Computed values

HfNbO4 (I-4m2), under 16 GPa pressure by DFT-r2SCAN => lattice constant a 3.988 Å, lattice constant c 9.167 Å, density 7.641 g/cm³, mean distance to the nearest neighbour 2.006 Å, shortest distance from Hf to its first shell of neighbours 2.010 Å, longest distance from Hf to its first shell of neighbours 2.120 Å
BeAg2GeS4 (I-4) by DFT-r2SCAN => lattice constant a 5.667 Å, lattice constant c 9.842 Å, density 4.472 g/cm³, mean distance to the nearest neighbour 2.241 Å
ScInS2 (R3m), (0001) plane strained biaxially by -2.4% by DFT-HSE06 => lattice constant a 3.643 Å, lattice constant c 22.86 Å, density 4.244 g/cm³, mean distance to the nearest neighbour 2.703 Å, shortest distance from S to its first shell of neighbours 2.565 Å, longest distance from S to its first shell of neighbours 2.569 Å
La2CuLiSi2 (Amm2) by DFT-r2SCAN => lattice constant a 8.075 Å, lattice constant b 4.373 Å, lattice constant c 7.573 Å, density 5.023 g/cm³, mean distance to the nearest neighbour 2.755 Å, mean distance from Li to its 3 nearest neighbours 2.525 Å
Ba2SrInO (P4/mmm) by DFT-r2SCAN (remark: doubtful: two programs disagree under PBEsol) => lattice constant a 5.572 Å
Pb3O4 (Pbam), +3% uniaxial strain along [010] by DFT-r2SCAN => lattice constant a 6.917 Å, lattice constant b 10.25 Å, lattice constant c 3.428 Å, density 9.370 g/cm³, mean distance to the nearest neighbour 2.235 Å, shortest distance from O to its first shell of neighbours 2.181 Å [measured: unstrained Pb3O4 (minium, P42/mbc): density = 9100 kg/m³]
Ti4VCo (P4/mmm) by DFT-PBEsol => lattice constant a 3.030 Å, lattice constant c 9.462 Å, density 5.762 g/cm³, mean distance to the nearest neighbour 2.599 Å, mean distance from V to its 12 nearest neighbours 2.762 Å
L10 AuCu (P4/mmm), +1% axial strain in the [110] direction by DFT-r2SCAN => lattice constant a 2.851 Å, lattice constant c 3.577 Å, density 14.88 g/cm³, mean distance to the nearest neighbour 2.688 Å, shortest distance from Au to its first shell of neighbours 2.688 Å, longest distance from Au to its first shell of neighbours 2.851 Å [measured: unstrained AuCu (tetra-auricupride, P4/mmm): density = 15.03 g/cm³; unstrained AuCu (P4/mmm): a = 2.8, c = 3.67 Å (X-ray diffraction)]